When Be1 Se1 Te1 Zn1 (R3m) (+3% axial strain in the [0001] direction) is calculated with GGA-PBEsol, the lattice constant a is 3.952 Å, the lattice constant c is 20.00 Å, the density is 5.174 g/cm³, the mean distance to the nearest neighbour is 2.344 Å, the shortest distance from Zn to its first shell of neighbours is 2.451 Å and the longest distance from Zn to its first shell of neighbours is 2.663 Å.

When BeZn2S2Se (P3m1) (+1.5% biaxial strain in the (0001) plane) is calculated with GGA-PBEsol, the lattice constant a is 3.792 Å, the lattice constant c is 9.132 Å, the density is 4.130 g/cm³, the mean distance to the nearest neighbour is 2.241 Å, the shortest distance from Zn to its first shell of neighbours is 2.308 Å and the longest distance from Zn to its first shell of neighbours is 2.424 Å.

We ran GGA-PBEsol on Al1 N1 (P = 10 GPa) and found that its lattice constant a is 3.071 Å, its lattice constant c is 4.897 Å, its density is 3.405 g/cm³, its mean distance to the nearest neighbour is 1.863 Å, its shortest distance from N to its first shell of neighbours is 1.863 Å and its longest distance from N to its first shell of neighbours is 1.876 Å. As measured, Al1 N1 (P63mc) at ambient pressure has a = 3.11, c = 4.982 Å (fully relaxed) and a density of 3.255 g/cm³.

When GeSiC2 (P-6m2) (-1% uniaxial strain along [1-100]) is calculated with PBE+D3(BJ), the lattice constant a is 3.140 Å, the lattice constant c is 6.670 Å, the density is 3.611 g/cm³, the mean distance to the nearest neighbour is 1.815 Å, the shortest distance from Ge to its first shell of neighbours is 1.816 Å and the longest distance from Ge to its first shell of neighbours is 1.821 Å.

When Ba1 Hg1 O2 (R-3m) ((0001) in-plane biaxial strain of -0.5%) is calculated with r²SCAN, the lattice constant a is 4.102 Å, the lattice constant c is 19.57 Å, the density is 6.464 g/cm³, the mean distance to the nearest neighbour is 2.160 Å, the shortest distance from O to its first shell of neighbours is 1.982 Å and the longest distance from O to its first shell of neighbours is 1.982 Å. When unstrained Ba1 Hg1 O2 (R-3m) is measured, a = 4.099, c = 19.355 Å (powder, diffraction).

When antifluorite Li2S is calculated with GGA-PBEsol (remark: doubtful), the lattice constant a is 5.651 Å, the mean distance to the nearest neighbour is 2.447 Å, the shortest distance from Li to its first shell of neighbours is 2.447 Å and the longest distance from Li to its first shell of neighbours is 2.447 Å. When it is measured, a = 5.708 Å (antifluorite).

We ran GGA-PBEsol on antifluorite Mg2Sn (Fm-3m) and found that its lattice constant a is 6.746 Å, its density is 3.620 g/cm³ and its mean distance to the nearest neighbour is 2.921 Å. When it is measured, a = 6.76 Å (cF12) and the density is 3.53 g/cm³ (298 K).

We ran GGA-PBEsol on N1 Ti1 and found that its lattice constant a is 4.205 Å, its density is 5.529 g/cm³, its mean distance to the nearest neighbour is 2.102 Å, its shortest distance from N to its first shell of neighbours is 2.102 Å and its longest distance from N to its first shell of neighbours is 2.102 Å. In experiments on N1 Ti1 (Fm-3m), a = 4.244 Å and the density is 5.3 g/cm³.

We ran GGA-PBEsol on wurtzite MgSe and found that its lattice constant a is 4.220 Å, its lattice constant c is 6.782 Å, its density is 3.280 g/cm³, its mean distance to the nearest neighbour is 2.569 Å, its shortest distance from Se to its first shell of neighbours is 2.569 Å and its longest distance from Se to its first shell of neighbours is 2.576 Å. Experimentally, MgSe (P63mc) has a = 4.145, c = 6.723 Å (hexagonal). Experimentally, MgSe (rock salt, Fm-3m) has a density of 4.2 g/cm³.

When InTe-II (P = 4 GPa) is calculated with GGA-PBEsol, the lattice constant a is 6.018 Å, the density is 7.388 g/cm³, the mean distance to the nearest neighbour is 3.009 Å, the shortest distance from In to its first shell of neighbours is 3.009 Å, the longest distance from In to its first shell of neighbours is 3.009 Å and the change in volume is -6.635 %. In the lab, InTe (Fm-3m) at ambient pressure shows a = 6.177 Å (298 K). In the lab, InTe (I4/mcm) at ambient pressure shows a density of 6.29 g/cm³ (298 K).

We ran GGA-PBEsol on wurtzite ZnS (P63mc) (at 5 GPa) and found that its lattice constant a is 3.711 Å, its lattice constant c is 6.104 Å, its density is 4.446 g/cm³, its mean distance to the nearest neighbour is 2.278 Å, its shortest distance from Zn to its first shell of neighbours is 2.278 Å and its longest distance from Zn to its first shell of neighbours is 2.279 Å. In experiments on ZnS (wurtzite 2H, P63mc) at ambient pressure, the density is 4.09 g/cm³ (X-ray density). In experiments on ZnS (wurtzite, P63mc) at ambient pressure, a = 3.822, c = 6.26 Å (300 K).

When α-MgH2 (P42/mnm) is calculated with GGA-PBEsol, the lattice constant a is 4.469 Å, the lattice constant c is 3.005 Å, the density is 1.456 g/cm³, the mean distance to the nearest neighbour is 1.925 Å and the mean distance from H to its 3 nearest neighbours is 1.938 Å. As measured, it has a = 4.518, c = 3.021 Å (rutile, powder, synchrotron XRD) and a density of 1.45 g/cm³.

When B2 YZn is calculated with GGA-PBEsol, the lattice constant a is 3.521 Å, the density is 5.867 g/cm³, the mean distance to the nearest neighbour is 3.050 Å, the shortest distance from Y to its first shell of neighbours is 3.050 Å and the longest distance from Y to its first shell of neighbours is 3.050 Å. In the lab, it shows a = 3.578 Å (diffraction).

When rock-salt NaBr (Fm-3m) (at 0.5 GPa) is calculated with GGA-PBEsol, the lattice constant a is 5.873 Å, the density is 3.374 g/cm³, the mean distance to the nearest neighbour is 2.936 Å, the shortest distance from Br to its first shell of neighbours is 2.936 Å, the longest distance from Br to its first shell of neighbours is 2.936 Å and the change in volume is -2.158 %. In experiments on NaBr (NaCl structure, Fm-3m) at ambient pressure, a = 5.977 Å (299 K) and the density is 3.2 g/cm³.

We ran GGA-PBEsol on rock salt HfC and found that its lattice constant a is 4.609 Å, its density is 12.92 g/cm³, its mean distance to the nearest neighbour is 2.305 Å and its mean distance from C to its 6 nearest neighbours is 2.305 Å. Measurements on HfC (Fm-3m) find a = 4.638 Å and a density of 12.3 g/cm³ (cubic, 293 K).

When La1 O2 Rb1 (R-3m) (P = 7.5 GPa) is calculated with GGA-PBEsol, the lattice constant a is 3.635 Å, the lattice constant c is 18.54 Å, the density is 6.021 g/cm³, the mean distance to the nearest neighbour is 2.513 Å, the shortest distance from O to its first shell of neighbours is 2.402 Å and the longest distance from O to its first shell of neighbours is 2.402 Å. In experiments on La1 O2 Rb1 (R-3m) at ambient pressure, a = 3.739, c = 19.64 Å (diffraction).

We ran GGA-PBEsol on Mo1 Ru1 Ti2 (P4/mmm) and found that its lattice constant a is 3.071 Å, its lattice constant c is 6.235 Å, its density is 8.267 g/cm³ and its mean distance to the nearest neighbour is 2.662 Å.

We ran GGA-PBEsol on Al1 Ga2 N3 (I-4m2) ((001) in-plane biaxial strain of +0.5%) and found that its lattice constant a is 3.172 Å, its lattice constant c is 13.27 Å, its density is 5.186 g/cm³, its mean distance to the nearest neighbour is 1.924 Å, its shortest distance from Al to its first shell of neighbours is 1.901 Å and its longest distance from Al to its first shell of neighbours is 1.901 Å.

We ran GGA-PBEsol on C2 Hf2 N1 Ta1 (P-3m1) and found that its lattice constant a is 3.197 Å, its lattice constant c is 7.788 Å, its density is 13.87 g/cm³ and its mean distance to the nearest neighbour is 2.248 Å.

We ran GGA-PBEsol on Ga1 N2 Y1 (P-4m2) ((110) in-plane biaxial strain of +1.5%) and found that its lattice constant a is 3.447 Å, its lattice constant c is 4.905 Å, its density is 5.323 g/cm³, its mean distance to the nearest neighbour is 2.070 Å, its shortest distance from Ga to its first shell of neighbours is 2.021 Å and its longest distance from Ga to its first shell of neighbours is 2.021 Å.

We ran GGA-PBEsol on AlB2-type TiB2 and found that its lattice constant a is 3.018 Å, its lattice constant c is 3.187 Å, its density is 4.588 g/cm³, its mean distance to the nearest neighbour is 1.949 Å and its mean distance from Ti to its 12 nearest neighbours is 2.361 Å. In experiments on it, a = 3.029, c = 3.229 Å (AlB2 type) and the density is 4.5 g/cm³ (pore-free).

When rock-salt BaS (Fm-3m) (at 0.5 GPa) is calculated with GGA-PBEsol, the lattice constant a is 6.309 Å, the density is 4.480 g/cm³, the mean distance to the nearest neighbour is 3.155 Å, the shortest distance from Ba to its first shell of neighbours is 3.155 Å, the longest distance from Ba to its first shell of neighbours is 3.155 Å and the change in volume is -1.038 %. Experiment gives BaS (NaCl type (B1), Fm-3m) at ambient pressure a = 6.36 Å. Experiment gives BaS (cubic, Fm-3m) at ambient pressure a density of 4.25 g/cm³ (298 K).

When Ca2PI (R-3m) (at 2 GPa) is calculated with GGA-PBEsol, the lattice constant a is 4.184 Å, the lattice constant c is 21.50 Å, the density is 3.638 g/cm³, the mean distance to the nearest neighbour is 2.906 Å, the shortest distance from I to its first shell of neighbours is 3.261 Å and the longest distance from I to its first shell of neighbours is 3.261 Å. Experiment gives Ca2PI (R-3m) at ambient pressure a = 4.31 Å.

When rock-salt ScN (Fm-3m) (at 6 GPa) is calculated with r²SCAN, the lattice constant a is 4.458 Å, the density is 4.420 g/cm³, the mean distance to the nearest neighbour is 2.229 Å, the shortest distance from N to its first shell of neighbours is 2.229 Å, the longest distance from N to its first shell of neighbours is 2.229 Å and the change in volume is -2.630 %. In experiments on ScN (Fm-3m) at ambient pressure, a = 4.498 Å (powder X-ray diffraction). In experiments on ScN (cubic, Fm-3m) at ambient pressure, the density is 4.21 g/cm³ (theoretical (fully dense) density).

When Li2 O1 (Fm-3m) is calculated with GGA-PBEsol, the lattice constant a is 4.577 Å, the density is 2.070 g/cm³, the mean distance to the nearest neighbour is 1.982 Å, the shortest distance from Li to its first shell of neighbours is 1.982 Å and the longest distance from Li to its first shell of neighbours is 1.982 Å. Experimentally, it has a = 4.62 Å (fluorite, X-ray diffraction) and a density of 2.013 g/cm³ (given as specific gravity).

We ran GGA-PBEsol on NaTl-type LiAl (P = 15 GPa) and found that its lattice constant a is 5.906 Å, its density is 2.187 g/cm³, its mean distance to the nearest neighbour is 2.557 Å, its shortest distance from Al to its first shell of neighbours is 2.557 Å, its longest distance from Al to its first shell of neighbours is 2.557 Å and its change in volume is -18.38 %. As measured, LiAl (δ, cubic, Fd-3m) at ambient pressure has a density of 1.725 g/cm³. As measured, LiAl (δ, cubic, Fd-3m) at ambient pressure has a = 6.37 Å.

We ran GGA-PBEsol on 3C-SiC (F-43m) (P = 2 GPa) and found that its lattice constant a is 4.343 Å, its density is 3.251 g/cm³, its mean distance to the nearest neighbour is 1.881 Å, its shortest distance from Si to its first shell of neighbours is 1.881 Å, its longest distance from Si to its first shell of neighbours is 1.881 Å and its change in volume is -0.881 %. Experimentally, SiC (3C, F-43m) at ambient pressure has a density of 3.2 g/cm³ (300 K). Experimentally, SiC (β, cubic, F-43m) at ambient pressure has a = 4.36 Å (300 K).

When bcc Na (P = 2 GPa) is calculated with GGA-PBEsol, the lattice constant a is 3.930 Å, the density is 1.258 g/cm³, the mean distance to the nearest neighbour is 3.403 Å, the shortest distance from Na to its first shell of neighbours is 3.403 Å, the longest distance from Na to its first shell of neighbours is 3.403 Å and the change in volume is -16.66 %. In the lab, Na (Im-3m) at ambient pressure shows a density of 0.971 g/cm³ (at STP). In the lab, Na (bcc, Im-3m) at ambient pressure shows a = 4.291 Å.

We ran r²SCAN on beta-cristobalite SiO2 (I-42d) and found that its lattice constant a is 4.963 Å, its lattice constant c is 7.324 Å, its density is 2.212 g/cm³, its mean distance to the nearest neighbour is 1.613 Å, its shortest distance from Si to its first shell of neighbours is 1.613 Å and its longest distance from Si to its first shell of neighbours is 1.613 Å. As measured, it has a = 5.07, c = 7.17 Å (β-cristobalite). As measured, SiO2 (hexagonal quartz-like) has a density of 2.65 g/cm³.

We ran GGA-PBEsol on Ga1 N1 ((0001) in-plane biaxial strain of +0.75%) and found that its lattice constant a is 3.207 Å, its lattice constant c is 5.166 Å, its density is 6.045 g/cm³, its mean distance to the nearest neighbour is 1.955 Å, its shortest distance from N to its first shell of neighbours is 1.955 Å and its longest distance from N to its first shell of neighbours is 1.955 Å. As measured, unstrained Ga1 N1 (wurtzite, P63mc) has a = 3.189, c = 5.186 Å (298 K) and a density of 6.1 g/cm³ (300 K).

When rock salt SrS is calculated with GGA-PBEsol, the lattice constant a is 5.976 Å, the density is 3.724 g/cm³, the mean distance to the nearest neighbour is 2.988 Å, the shortest distance from Sr to its first shell of neighbours is 2.988 Å and the longest distance from Sr to its first shell of neighbours is 2.988 Å. As measured, SrS (Fm-3m) has a = 6.02 Å (298 K) and a density of 3.7 g/cm³ (NaCl type).

When Nb1 W2 (I4/mmm) is calculated with GGA-PBEsol, the lattice constant a is 3.185 Å, the lattice constant c is 9.594 Å, the density is 15.72 g/cm³ and the mean distance to the nearest neighbour is 2.744 Å.